Calculated properties

HSE12s+SOC run on ordered Ba0.75Ca0.25Te (space group P2/c, #13), Se substituting for Te (Se_{Te}) (next to 4 Ba and 2 Ca), 6.25% Se-doped finished: calculated widest gap near the Fermi level = 1.965 eV, calculated gap between filled and empty levels = 1.965 eV
DD-RSH-CAM run on CoAsO4 (space group Pnc2), Zn substituting for Co, 1 in 4 finished: calculated widest gap near the Fermi level = 2.781 eV, calculated gap between filled and empty levels = 1.320 eV, net spin moment of the cell = 1 μB, largest spin moment on one atom = 0.431 μB
mBJ run on Cs2PtH4 (space group P42/mnm, #136), neutral vacant Cs site (Va_{Cs}), supercell of 28 atoms finished: calculated widest gap near the Fermi level = 4.180 eV, calculated gap between filled and empty levels = 0.000 eV
HISS run on Ruddlesden-Popper strontium orthotitanate (space group I4/mmm, #139) finished: calculated widest gap near the Fermi level = 4.274 eV, calculated gap between filled and empty levels = 4.274 eV; vs measured: band gap = 3.25 eV (powder, photoelectrochemical photocurrent spectrum)